trigonal EuZn2CSe (P3m1), -3% biaxial strain in the (0001) plane by PBE -> unit cell dimension a 3.747 Å, lattice constant c 7.215 Å, D_calc 7.074 g/cm3, nearest-neighbor distance averaged over all atoms 2.316 Å, shortest Zn–neighbor distance in the first coordination shell 2.076 Å, first-shell Zn bond distance (max.) 2.200 Å
fluorite ZrO2 by PBEsol (remark: doubtful) -> nearest-neighbor distance averaged over all atoms 2.194 Å, unit cell dimension a 5.067 Å, average distance from the Zr site to its 8 nearest neighbors 2.194 Å; vs expt.: a = 5.101 Å (cubic, 298 K, in oxidized Zr(Cr0.4Fe0.6)2 powder, XRD Rietveld)
rhombohedral SnCu intermetallic (R-3m) by PBE -> mean atomic volume 20 A^3/atom; vs expt.: SnCu (P63/mmc): volume = 19.33 Å³/atom (diffraction)
SnSc2Se2Te2, free-standing 2D crystal by HSE06 (remark: doubtful) -> ionization energy 5.0 eV
lacunar spinel Mo4AlS8 (F-43m) by r²SCAN (remark: doubtful: the smearing may have much effect on the result) -> largest on-site spin moment 0.002 Bohr magnetons
trigonal Mo3ReS5Se3 (P3m1), +0.8% biaxial strain in the (0001) plane by PBE -> net magnetic moment μ 0.0 μ_B/atom
tetragonal hafnium zirconium oxide (Hf3ZrO8) (P-4m2) by PBEsol -> unit cell dimension a 3.565 Å, lattice constant c 10.30 Å, D_calc 9.568 g/cm3, nearest-neighbor distance averaged over all atoms 2.064 Å
monoclinic Ge4SSe2Te (Pm), Pm order with 22% unlike pairs by PBE0@PBE -> calculated bandgap 1.7 eV